Computed values

## orthorhombic ZnVO3 (Cmcm)
r²SCAN+rVV10 results
remark: doubtful: it includes the strain energy of another functional's geometry
formation energy per atom: -2.24 eV atom⁻¹

## trigonal Sn2PtSe6 (P-31m)
LDA results
remark: doubtful: it relaxed to a cell whose proportions differ from the given one's by over 8%
formation energy per atom: -0.38 eV atom⁻¹

## orthorhombic ordered Sr2Al1.5Ga1.5 (Amm2)
GGA-PBEsol results
formation energy per atom: -0.33 eV atom⁻¹

## Fe4Si7Ge (Imm2)
RPA@r²SCAN results
formation energy per atom: 0.00 eV atom⁻¹

## monoclinic Cs2BaThS4 (P2/m)
OFR2 results
remark: doubtful: it includes the strain energy of another functional's geometry
formation energy per atom: -1.93 eV atom⁻¹

## Si5Ge3O16 (P1)
SevenNet-l3i5+D3(BJ) (machine-learned potential) results
formation energy per atom: -2.36 eV atom⁻¹

## TiSn2S2Te4 (C2/m)
rev-vdW-DF2 results
formation energy per atom: -0.40 eV atom⁻¹

## monoclinic Ca3Hg2P4 (C2/m)
LDA results
remark: doubtful: it includes the strain energy of another functional's geometry
formation energy per atom: -0.75 eV atom⁻¹

## trigonal ZrNbCAs (P-3m1)
GGA-PBEsol results
formation energy per atom: -0.94 eV atom⁻¹

## rhombohedral Cs6BiSbTe6 (R3m)
WC results
remark: doubtful: it includes the strain energy of another functional's geometry
formation energy per atom: -0.88 eV atom⁻¹

## rhombohedral Mg4PdPtCu6 (R-3m)
r²SCAN results
formation energy per atom: -0.33 eV atom⁻¹

## Ba4Cd4P4BrCl3 (R3m)
PET-MAD-S 1.6+D3(BJ) (machine-learned potential) results
formation energy per atom: -1.39 eV atom⁻¹

## tetragonal YbFe4Ge2 (P42/mnm)
r²SCAN results
remark: doubtful: it includes the strain energy of another functional's geometry
formation energy per atom: -0.13 eV atom⁻¹

## cubic Y3Al (Pm-3m)
r²SCAN+SOC results
remark: doubtful: it includes the strain energy of another functional's geometry
formation energy per atom: -0.21 eV atom⁻¹

## monoclinic VCl3 (C2/m)
MACE-MPA-0 (machine-learned potential) results
remark: doubtful: it includes the strain energy of another functional's geometry
formation energy per atom: -1.38 eV atom⁻¹
measured: VCl3 (R-3): formation enthalpy -580.8 kJ/mol (298 K, standard value quoted from the CRC Handbook)

## orthorhombic BaIr2In5 (Immm)
r²SCAN results
formation energy per atom: -0.43 eV atom⁻¹

## trigonal ZrSi3S8 (P-3m1)
HSE06+D3(BJ) results
remark: doubtful: it includes the strain energy of another functional's geometry
formation energy per atom: -0.92 eV atom⁻¹

## orthorhombic ordered HfTa2Si0.5Ge1.5 (Amm2)
MS2 results
remark: doubtful: it includes the strain energy of another functional's geometry
formation energy per atom: -0.52 eV atom⁻¹

## trigonal FeCo5Pd2 (P3m1)
GGA-PBEsol results
formation energy per atom: 0.08 eV atom⁻¹

## monoclinic ordered SrCuInSe2.5S0.5 (Cm)
PET-OMat-S (machine-learned potential) results
formation energy per atom: -0.89 eV atom⁻¹

## orthorhombic NbNiAs (Pnma)
SevenNet-l3i5 (machine-learned potential) results
formation energy per atom: -0.54 eV atom⁻¹

## trigonal ordered Mg0.5Hg0.25Zn0.25S (P3m1)
r²SCAN results
formation energy per atom: -1.12 eV atom⁻¹

## InGaAlAs3 (P3m1)
SCAN results
remark: doubtful: it includes the strain energy of another functional's geometry
formation energy per atom: -0.41 eV atom⁻¹

## monoclinic SrCuTaS4 (P21/m)
HSE results
formation energy per atom: -1.24 eV atom⁻¹

## hexagonal Hf2CrB6 (P6/mmm)
HSE results
remark: doubtful: it includes the strain energy of another functional's geometry
formation energy per atom: -0.74 eV atom⁻¹

## La2Ni3PtSi2Ge2 (I212121)
SevenNet-0 (machine-learned potential) results
formation energy per atom: -0.84 eV atom⁻¹

## ZrRuFeSn (F-43m)
r²SCAN+rVV10 results
remark: doubtful: it includes the strain energy of another functional's geometry
formation energy per atom: -0.35 eV atom⁻¹

## monoclinic La3Pt2Ge4 (C2/m)
GGA-PBEsol results
formation energy per atom: -1.02 eV atom⁻¹

## monoclinic Sc2Mn2CoAl (C2/m)
PET-OMat-S (machine-learned potential) results
formation energy per atom: -0.31 eV atom⁻¹

## trigonal RhNi3Se8 (P-3m1)
rVV10 results
formation energy per atom: -0.29 eV atom⁻¹

## LiMgBN2 (I-4m2)
rMS-RPBEl results
remark: doubtful: it includes the strain energy of another functional's geometry
formation energy per atom: -0.84 eV atom⁻¹

## In6N2AsPSb2 (Cm)
r²SCAN results
formation energy per atom: 0.04 eV atom⁻¹